DFT results

LDA gives ordered Zr0.5Ti0.5Ge in Amm2, No. 38 (under biaxial strain of +1% in the (001) plane) a density of states within about 0.2 eV of the Fermi level of 0.449 states/eV per atom, an energy relative to the unstrained cell of 2.440 meV/atom and a mean in-plane stress, positive in tension of 2.327 GPa.
PBE+D3(BJ) gives SnPtTe4 in P3m1, No. 156 (remark: without LO-TO splitting) a highest zone-center phonon frequency of 174 cm-1.
MS2 gives calcite-type InBO3 a volume of 10.5 Å³/atom. When InBO3 (R-3c) is measured, the volume is 10.36 Å³/atom (296 K, diffraction).
rev-vdW-DF2 gives AlPS4 in I222 (+2.4% biaxial strain in the (001) plane) (remark: without LO-TO splitting) a highest zone-center phonon frequency of 552 cm-1.
LDA predicts that K2PtCl6-type Rb2MoCl6 has a volume of 24.5 Å³/atom.
PBE gives CoAl in R-3m (spins ferromagnetic) a density of states within about 0.4 eV of the Fermi level of 0.909 states/eV per atom, a spin polarisation near the Fermi level of -35.07 % and a largest spin moment on one atom of 0.713 μB.
BLYP gives Ru2Ir2Co in R3m, No. 160 (uniaxial strain ε = +4.5% along [0001]) a density of states within about 0.2 eV of the Fermi level of 1.162 states/eV per atom, a spin polarisation near the Fermi level of -10.69 % and a largest spin moment on one atom of 1.475 μB.
PBE gives SbB5P6 in Amm2, No. 38 (fixed AlB5P6 cell) a density of states within about 0.4 eV of the Fermi level of 0.287 states/eV per atom.